DFT results

Na₂In₂SiS₆ (Cc)
functional: SCAN
average volume per atom: 24.9 Å^3/atom
expt.: volume 24.43 Å³/atom (293 K, diffraction)

chalcopyrite cadmium germanium phosphide
functional: HSE06+D3
lattice parameter a: 5.690 Å
c-axis length: 10.691 Å
expt.: a = 5.741, c = 10.775 Å (chalcopyrite, 298 K)

cubic CsSnCl3 (Pm-3m)
functional: HSE06
calculated min. direct gap: 1.44 eV
expt.: band gap 2.83 eV (cubic perovskite, powder, 300 K, UV-visible diffuse reflectance)

hexagonal MnPtGa (P6₃/mmc)
functional: SCAN
average volume per atom: 14.8 Å^3/atom
expt.: volume 15.08 Å³/atom (diffraction)

zincblende gallium antimonide (F-43m), r2SCAN+rVV10 optimized structure
functional: DD-RSH-CAM with spin-orbit coupling
calculated min. direct gap: 0.75 eV
expt.: band gap 0.81 eV (zincblende, 4 K)

KAg₂SbS₄ (I-42m)
functional: r2SCAN
lattice parameter a: 6.856 Å
c-axis length: 8.645 Å
expt.: a = 6.886, c = 8.438 Å (diffraction)

antiferroelectric potassium cyanide
functional: HSE06
bulk modulus: 16 GPa
expt.: KCN (cubic, Fm-3m): bulk modulus 14.3 GPa (single crystal, 298 K, derived from single-crystal elastic constants)

Ce₃Ga₃Ge₂O₁₀S₃ (P-62c)
functional: rVV10
magnetization M: 0.14 Bohr magnetons per atom

GdPd (Cmcm)
functional: PBE+D3
E_f: -0.84 eV/atom
expt.: formation enthalpy -165 kJ/mol (298 K, high temperature calorimetry)

rocksalt lead(II) telluride
functional: rVV10
lattice parameter a: 6.608 Å
expt.: a = 6.45 Å (286 K)

Mn₃B₄ (Immm)
functional: LAK
E_f: -0.28 eV/atom
expt.: formation enthalpy -0.35 eV/atom (orthorhombic, 298 K)

ottemannite Sn2S3 (Pnma)
functional: HSE06
average volume per atom: 25.3 Å^3/atom
expt.: volume 23.34 Å³/atom (diffraction)